DFT results

When SnTiBa₂O₆ in #123 (-1.2% biaxial strain in the (001) plane) is calculated with PET-MAD-S 1.6 (machine-learned potential), the ΔE vs. the undeformed cell is 4.121 meV atom⁻¹ and the half-trace of the in-plane stress tensor (compression negative) is -4.158 GPa.
When CuGeO₂ in #129 is calculated with DFT-LDA (remark: without LO-TO splitting), the maximum zone-center phonon frequency (no LO-TO splitting) is 660 cm⁻¹.
When Li2AuTl in F-43m is calculated with SCAN, the density of states within about 0.2 eV of the Fermi energy is 0.286 states/eV per atom and the average electron speed at the Fermi level is 10.87 10⁵ m/s.
When GeSiC₂ in #186 is calculated with PET-OMat-S+D3(BJ) (machine-learned potential), the V/N is 11.1 Å3/atom.
In experiments on unstrained SiO2 (P42/mnm), the optical gap is 8.75 eV (single crystal, 290 K, optical absorption threshold). We ran GGA-PBE on rutile-type SiO₂ (+3% uniaxial strain along [100]) and found that its computed VBM–CBM gap is 5.11 eV.
We ran PBE+U on EuSiAs in Pnma and found that its V/N is 26.5 Å3/atom.
We ran r²SCAN on Al₂TiHf₃C₂ in #164 (P-3m1 order with 0% unlike pairs) and found that its crystal density is 8.647 g cm⁻³, its nearest-neighbor distance averaged over all atoms is 2.404 Å, its unit-cell parameter a is 3.216 Å and its unit-cell edge length c is 28.35 Å.
We ran DFT-LDA on Ti₃WO₈ in #8 and found that its V/N is 11.0 Å3/atom.